Calculated properties

| Crystal | Symmetry | System | measured | Functional | Calculated energy gap [eV] |
|---|---|---|---|---|---|
| monoclinic ordered GeSe₀.₂₅S₀.₇₅ | Pm | - | - | PBEsol+SOC | 0.86 |
| (1 1 0)-oriented body-centered cubic molybdenum surface | - | t_film = 13.2 Å | bulk Mo (Im-3m): band gap 0 eV (a metal, no gap) | revPBE | 0.00 |